Calculated properties

Formula	Symmetry	Case	Method	Remark	Result	lab value
Ga2AlSb3	P31m	-	hybrid DFT (HSE06)	-	theoretical widest band gap in the vicinity of the Fermi level 0.773 eV; theoretical highest occupied to lowest unoccupied eigenvalue gap 0.773 eV	-
WMoS3Se	Imm2	-	HSE06+D3(BJ)	-	theoretical widest band gap in the vicinity of the Fermi level 1.035 eV; theoretical highest occupied to lowest unoccupied eigenvalue gap 1.035 eV	-
Ba$_{4}$SeTe$_{3}$	#47	neutral barium monovacancy (V$_\text{Ba}$) (site 1 of 3), 32-atom cell	HSE12	-	theoretical widest band gap in the vicinity of the Fermi level 2.172 eV; maximum spin magnetic moment on a single atom 0.349 μB	-
VTaO4	P2/c	-	optB88-vdW	-	theoretical widest band gap in the vicinity of the Fermi level 2.016 eV; theoretical highest occupied to lowest unoccupied eigenvalue gap 0.000 eV	-
Zn$_{2}$STe	#160	neutral tellurium monovacancy (V$_\text{Te}$) (site 2 of 2), 32-atom cell	hybrid DFT (HSE06)	-	theoretical widest band gap in the vicinity of the Fermi level 1.018 eV; theoretical highest occupied to lowest unoccupied eigenvalue gap 1.018 eV	undoped ZnS0.5Te0.5 (alloy): band gap 2.36 eV
La2FeSnO6	R-3	Zr_La, 1 in every 6 substituted	HSE12s	not the ground state; doubtful	theoretical widest band gap in the vicinity of the Fermi level 2.754 eV	-
Li2AgTlCl6	R3	In_Tl, 1 in every 4 substituted	HISS+SOC	doubtful	theoretical widest band gap in the vicinity of the Fermi level 3.383 eV	-
chalcopyrite magnesium silicon arsenide	-	-	DFT (LDA)	-	theoretical widest band gap in the vicinity of the Fermi level 1.424 eV; theoretical highest occupied to lowest unoccupied eigenvalue gap 1.424 eV	band gap 1.83 eV
Ga3Al2N5	Imm2	Pb substituting for Ga (site 1 of 2), 1 in 15	DFT (r2SCAN)	-	theoretical widest band gap in the vicinity of the Fermi level 1.864 eV; theoretical highest occupied to lowest unoccupied eigenvalue gap 0.135 eV	Al0.4Ga0.6N (alloy, wurtzite, P63mc): band gap 4.22 eV (film, 295 K, optical transmission)
NaAlSe$_{2}$	#12	neutral selenium antisite on the sodium site (Se$_\text{Na}$), 48-atom cell	HISS	-	theoretical widest band gap in the vicinity of the Fermi level 1.689 eV; theoretical highest occupied to lowest unoccupied eigenvalue gap 1.583 eV; total magnetic moment per cell 1 μB; maximum spin magnetic moment on a single atom 0.449 μB	-
CaGa$_{4}$O$_{7}$	#15	carbon-for-oxygen substitution (C$_\text{O}$) (site 1 of 4), 1 in 14	hybrid DFT (HSE06)	-	theoretical widest band gap in the vicinity of the Fermi level 2.353 eV; theoretical highest occupied to lowest unoccupied eigenvalue gap 2.353 eV; total magnetic moment per cell 2 μB; maximum spin magnetic moment on a single atom 1.076 μB	-
Pb$_{4}$S$_{3}$Te	#6	neutral tellurium antisite on the sulfur site (Te$_\text{S}$) (site 1 of 3), 32-atom cell	DFT (LDA)	-	theoretical widest band gap in the vicinity of the Fermi level 0.350 eV; theoretical highest occupied to lowest unoccupied eigenvalue gap 0.350 eV	-
θ-aluminum oxide	-	rhenium-for-aluminum substitution (Re$_\text{Al}$) (4-fold site), 12.5% Re	GW (G₀W₀@r2SCAN)	-	theoretical widest band gap in the vicinity of the Fermi level 3.237 eV; theoretical highest occupied to lowest unoccupied eigenvalue gap 3.237 eV	undoped Al2O3 (θ, C2/m): band gap 7.4 eV
CdZnSeTe	#9	mercury-for-zinc substitution (Hg$_\text{Zn}$), 1 in 8	PBEsol0	-	theoretical widest band gap in the vicinity of the Fermi level 2.257 eV; theoretical highest occupied to lowest unoccupied eigenvalue gap 2.257 eV	-
Zn$_{2}$SeTe	#25	-	RS-DDH	-	theoretical widest band gap in the vicinity of the Fermi level 1.731 eV; theoretical highest occupied to lowest unoccupied eigenvalue gap 1.731 eV	ZnSe0.5Te0.5 (alloy, F-43m): band gap 2.3 eV
Pb$_{2}$SeTe	#160	arsenic-for-selenium substitution (As$_\text{Se}$), 1 in 7	DFT (PBEsol)	-	theoretical widest band gap in the vicinity of the Fermi level 0.260 eV; theoretical highest occupied to lowest unoccupied eigenvalue gap 0.000 eV	undoped PbSe0.5Te0.5 (alloy, Fm-3m): band gap 0.3 eV (300 K, optical gap)